DFT results

r2SCAN run on wurtzite BP (P63mc) finished: volume = 12 Å³ per atom [expt.: BP (F-43m): volume 11.68 Å³/atom (diffraction)]